HSE predicts that trigonal RuW2TiN4 (space group P-3m1, no. 164) has a calculated band-gap energy of 0.0 eV. rVV10 predicts that monoclinic BiPTe2I2 (space group Pm, no. 6) has a compression modulus of 23 GPa. r²SCAN gives CsRb2InBr3Cl (space group Pm) (-1.6% biaxial strain in the (001) plane) an average volume per atom of 40 Å³/atom. GGA-PBEsol predicts that rhombohedral WAl6O12 (space group R-3, no. 148) has a lowest optical phonon frequency at Γ (imaginary shown as negative) of 186.0 cm⁻¹, a one-third of the trace of the high-frequency dielectric tensor of 4.299, a long-wavelength refractive index n_∞ averaged over polarisation directions of 2.074 and an optical anisotropy Δn (n_e − n_o) of -0.039. GGA-PBEsol predicts that orthorhombic SnTaHf2 (space group Cmcm, no. 63) has a compression modulus of 141 GPa. HSE predicts that Ti4RhCu (space group P4/mmm) (remark: doubtful: it includes the strain energy of another functional's geometry) has a formation energy per atom of -0.4 eV atom⁻¹. GGA-PBEsol gives tetragonal Ag2Sc2Sr3O5Se2 (space group I4/mmm, no. 139) an orientationally averaged effective hole mass (harmonic average) of 0.697 m_0, a polycrystalline shear modulus in the Voigt-Reuss-Hill approximation of 46.79 GPa, an E_Hill of 119.8 GPa, a single-crystal elastic constant C11 of 168.9 GPa and a single-crystal elastic constant C12 of 90.46 GPa. GGA-PBEsol gives tetragonal Al2CuTi (space group P4/mmm, no. 123) a lowest optical phonon frequency at Γ (imaginary shown as negative) of 161.8 cm⁻¹. GGA-PBEsol predicts that monoclinic MoVNb2 (space group C2, no. 5) has a density of states within about 0.4 eV of the Fermi energy of 1.095 states/eV per atom, a Γ-point frequency of the computational cell's topmost phonon branch of 253.9 cm⁻¹ and a mixing energy relative to V3Mo and Nb3Mo in the Immm structure of 35.96 meV atom⁻¹. r²SCAN predicts that AgInAt4 (space group I-4) (+0.8% biaxial strain in the (001) plane) has a lowest optical phonon frequency at Γ (imaginary shown as negative) of 20.73 cm⁻¹, a one-third of the trace of the high-frequency dielectric tensor of 4.921 and a long-wavelength refractive index n_∞ averaged over polarisation directions of 2.218. r2SCAN+D3(BJ) predicts that trigonal Pt2TiS3Se3 (space group P3m1, no. 156) (ε_biax = -3% in the (0001) plane) has a lattice parameter a of 3.474 angstrom, a cell length c of 17.33 angstrom, a density ρ of 7.071 g/cc, a mean distance to the closest neighbouring atom of 2.425 angstrom, a shortest S–X distance (X in the first shell) of 2.380 angstrom and a longest S bond length in the first coordination shell of 2.409 angstrom. GGA-PBEsol predicts that rhombohedral CsSbI6 (space group R-3m, no. 166) has a polycrystalline shear modulus in the Voigt-Reuss-Hill approximation of 6.42 GPa, an E_Hill of 17.04 GPa, a Poisson's ratio (Hill) of 0.326, a longitudinal acoustic velocity (polycrystalline average) of 2.233 km s⁻¹, a polycrystalline transverse sound velocity of 1.135 km s⁻¹ and a Debye temperature from elastic constants of 108.7 K. HSEsol predicts that MnNi3Ga2 (space group P-3m1) (+1.5% biaxial strain in the (0001) plane) has a net spin moment of 1.0 Bohr magnetons per atom. rSCAN predicts that hexagonal Sc2SbTe (space group P-6m2, no. 187) has a formation energy per atom of -1.3 eV atom⁻¹. GGA-PBEsol gives TbRu2B2 (space group I4/mmm) a polycrystalline transverse sound velocity of 2.590 km s⁻¹ and a Debye temperature from elastic constants of 353.8 K. r²SCAN gives tetragonal Fe2ErSi2 (space group I4/mmm, no. 139) (ε_biax = -2% in the (001) plane) (remark: doubtful: it relaxed to a cell whose proportions differ from the given one's by over 8%) a net spin moment of 1.5 Bohr magnetons per atom. GGA-PBEsol gives rhombohedral FeLiO3 (space group R-3, no. 148) a calculated direct band gap of 0.966 eV. HSE predicts that rhombohedral AlCd3ScO6 (space group R3m, no. 160) (at p = 12 GPa) (remark: without LO-TO splitting) has a top zone-centre optical mode of 782 cm⁻¹. SCAN0 gives tetragonal Hg2Cd2SnSe5 (space group I-4m2, no. 119) (remark: doubtful) a calculated direct band gap of 1.081 eV. PBEsol+D3(BJ) gives orthorhombic Al2PBi (space group Pmc21, no. 26) (remark: doubtful: the gap is so narrow that the bands may be inverted) an electron effective mass of 0.12 m_0. HSE predicts that monoclinic tantala (Ta2O5) (space group C2/m, no. 12) (at p = 9 GPa) has a calculated direct band gap of 3.658 eV. When Ta2O5 (Amm2) at ambient pressure is measured, the band gap is 4.0 eV (powder, diffuse reflectance). GGA-PBEsol predicts that rhombohedral Ni3PtSr2 (space group R-3m, no. 166) has a lowest optical phonon frequency at Γ (imaginary shown as negative) of 88.63 cm⁻¹. PBEsol+D3(BJ) predicts that trigonal Al2Mg2Te4Se (space group P-3m1, no. 164) has a calculated band-gap energy of 0.9 eV. GGA-PBEsol gives tetragonal hafnia a single-crystal elastic constant C44 of 30.17 GPa and a Poisson's ratio (Hill) of 0.333. As measured, HfO2 (phase not stated) has a Poisson's ratio of 0.25 (bulk value).